Simulation summary

We ran optB88-vdW on monoclinic Ge$_{3}$Sb$_{2}$SeTe$_{5}$ in Cm, monoclinic (remark: doubtful) and found that its near-Fermi-level density of states (DOS, window half-width ≈ 0.4 eV) is 0.284 states/eV per atom. When a neutral Ge vacancy (site 1 of 2) in Y6Ge3Se2Te in C2/m (36-atom cell, from the pure elements) is calculated with r²SCAN+D3(BJ)-ATM, the formation energy E$_{f}$ is 2.51 eV. We ran DFT (r2SCAN) on a neutral gallium vacancy defect (next to 5 Ga, 2 La and 5 Zn) in monoclinic LaZn$_{5}$Ga$_{7}$ in C2, monoclinic (periodic cell with 26 atoms) and found that its average outward displacement of the defect's nearest neighbors is -0.103 Å and its maximum host-atom displacement is 0.261 Å. We ran DFT-PBEsol on Co4Pd5Ni4 in I4/m and found that its near-Fermi-level density of states (DOS, window half-width ≈ 0.4 eV) is 1.198 states/eV per atom, its spin polarization ratio near the Fermi energy is -66.47 % and its max. atomic spin moment m$_{s}$ is 1.872 μB. We ran SevenNet-l3i5 (machine-learned potential) on hexagonal NbMoC$_{2}$ in P-62m, hexagonal and found that its polycrystalline transverse sound velocity is 4.442 km s⁻¹ and its elastic Debye temperature θ$_{D}$ is 660.5 K. When a slab model of the (0001) surface of Fe$_{7}$Ni$_{2}$ (slab thickness ca. 7 Å, Miller indices {111} in the underlying cubic lattice, Mn substitution at the outermost Fe positions) is calculated with hybrid DFT (HSE06), the calculated energy band gap is 0.00 eV. We ran mBEEF on the (110) surface of MgNbZn2 in P4/mmm (8.3 Å film) and found that its vacuum work function is 4.07 eV. When the (001) surface of CuSn2 in Pnma (11.7 Å film) is calculated with hybrid DFT (HSE06) (remark: doubtful), the near-Fermi-level density of states (DOS, window half-width ≈ 0.2 eV) is 0.429 states/eV per atom. We ran revM06 on AgHg2GaS4 in I-42m and found that its calculated widest gap in the density of states around E$_{F}$ is 2.641 eV and its calculated energy gap between occupied and unoccupied states is 2.641 eV. When TiPt6Zn in P4/mmm is calculated with DFT-PBEsol, the volume per atom is 14.7 Å³/atom. We ran rVV10 on an atomically thin sheet of monoclinic Sn$_{2}$ZrF$_{8}$ in C2/m, monoclinic (2 monolayers) and found that its calculated energy band gap is 4.17 eV. When monoclinic LaBiO$_{2}$Se(010) surface in P2$_{1}$/m, monoclinic (slab thickness = 6.1 Å) is calculated with hybrid DFT (HSE06), the ionization energy is 4.83 eV. When monoclinic copper(II) selenate (CuSeO$_{4}$) in C2/c, monoclinic is calculated with N12 (remark: doubtful), the calculated widest gap in the density of states around E$_{F}$ is 1.604 eV. We ran optB88-vdW on a neutral hafnium vacancy defect (site 3 of 3) in orthorhombic Hf$_{5}$TaRu$_{6}$ in Immm, orthorhombic (periodic cell with 24 atoms) and found that its near-Fermi-level density of states (DOS, window half-width ≈ 0.4 eV) is 0.293 states/eV per atom. When zinc replacing nickel in orthorhombic LaNi$_{2}$Al$_{5}$ in Immm, orthorhombic (sublattice concentration 1/8) is calculated with hybrid DFT (HSE06), the substitution energy E$_{sub}$ is 1.56 eV. When RhGa (Pm-3m) is measured, the formation enthalpy is -146 kJ/mol (give or take 0.024, by direct synthesis calorimetry). We ran DFT-PBEsol on B2 RhGa in Pm-3m, cubic and found that its formation energy from the elements is -0.70 eV atom⁻¹.